DFT results

r²SCAN gives W₂Ni (space group Fm3̄m) a lowest optical phonon at the zone centre (negative if imaginary) of 125.0 cm⁻¹.
vdW-DF-C09 predicts that tetradymite-type Sb₂SeTe₂ (+1.6% biaxial strain in the (0001) plane) has a lowest optical phonon at the zone centre (negative if imaginary) of 51.62 cm⁻¹.
SevenNet-0 (machine-learned potential) predicts that BiNbO4 (space group Cmmm) has a lowest optical phonon at the zone centre (negative if imaginary) of -127.7 cm⁻¹.
PBE gives CdZn₂Se₃ (space group P3m1) (+1% uniaxial strain along [11-20]) a lowest optical phonon at the zone centre (negative if imaginary) of 25.67 cm⁻¹.
LDA predicts that hexagonal close-packed Mg (+2.25% uniaxial strain along [11-20]) has a lowest optical phonon at the zone centre (negative if imaginary) of 127.9 cm⁻¹.
PBE predicts that TiO₂ (space group Fd3̄m) (+3% biaxial strain in the (001) plane) has a lowest optical phonon at the zone centre (negative if imaginary) of 63.22 cm⁻¹, a mean electronic relative permittivity of 3.253, a long-wavelength refractive index (mean over directions) of 1.804 and a birefringence (extraordinary less ordinary index) of -0.075. As measured, unstrained TiO2 (P42/mnm) has an electronic permittivity of 6.34 (average over crystal directions). As measured, unstrained TiO2 (phase not stated) has a refractive index of 2.71 (average index). As measured, unstrained TiO2 (rutile, P42/mnm) has a size of the birefringence of 0.287 (visible).
PBEsol gives Ru (+2.25% biaxial strain in the (0001) plane) a lowest optical phonon at the zone centre (negative if imaginary) of 194.3 cm⁻¹.
PBE predicts that Y₃ScHg₄ (space group Im3̄m) has a lowest optical phonon at the zone centre (negative if imaginary) of 18.64 cm⁻¹.
PBEsol predicts that Li2YInO4 (space group I-4m2) has a lowest optical phonon at the zone centre (negative if imaginary) of 45.95 cm⁻¹ and a mean electronic relative permittivity of 4.191.
LDA predicts that AgSn4 (space group P-6m2) has a lowest optical phonon at the zone centre (negative if imaginary) of -30.35 cm⁻¹.
PET-OMat-S (machine-learned potential) predicts that RuPtNi₆ (space group Pmm2) has a lowest optical phonon at the zone centre (negative if imaginary) of 110.5 cm⁻¹.
PBEsol gives RbAgO (space group P4/nmm) (on the lattice of RbKO) a lowest optical phonon at the zone centre (negative if imaginary) of -66.22 cm⁻¹.
MACE-MPA-0 (machine-learned potential) predicts that CeYLu₂O₆ (space group R32) has a lowest optical phonon at the zone centre (negative if imaginary) of -178.2 cm⁻¹.
LDA gives ordered Mg₀.₅Cd₀.₅Se (space group R3m) a lowest optical phonon at the zone centre (negative if imaginary) of 41.76 cm⁻¹.
LDA gives TaSi₃Ge₄ (space group P4̄3m) a lowest optical phonon at the zone centre (negative if imaginary) of 55.95 cm⁻¹.
PET-MAD-S 1.6 (machine-learned potential) predicts that Bi₂Sb₂SeTe₅ (space group Pm) has a lowest optical phonon at the zone centre (negative if imaginary) of 34.77 cm⁻¹.
PET-OMat-S (machine-learned potential) gives NbMnSi₂ (space group Pmn2₁) a lowest optical phonon at the zone centre (negative if imaginary) of 121.2 cm⁻¹.
SevenNet-0 (machine-learned potential) gives Hf2TiNbO8 (space group P1) a lowest optical phonon at the zone centre (negative if imaginary) of 101.0 cm⁻¹.
PBE gives MgGeN2 (space group R3m) a lowest optical phonon at the zone centre (negative if imaginary) of 154.4 cm⁻¹.
PBEsol gives R8 Si (-2% biaxial strain in the (0001) plane) a lowest optical phonon at the zone centre (negative if imaginary) of 102.2 cm⁻¹.
PBE+D3(BJ) gives TiZrS2Se2 (space group P3m1) a lowest optical phonon at the zone centre (negative if imaginary) of 33.90 cm⁻¹.
LDA predicts that TiSi (space group Cmmm) has a lowest optical phonon at the zone centre (negative if imaginary) of 137.4 cm⁻¹.
PBEsol gives BaMgFeH6 (space group F-43m) (remark: doubtful) a lowest optical phonon at the zone centre (negative if imaginary) of 79.16 cm⁻¹.
PBEsol predicts that ordered Sc₀.₅In₀.₅N (space group P4/mmm) (+3% uniaxial strain along [001]) has a lowest optical phonon at the zone centre (negative if imaginary) of 118.4 cm⁻¹.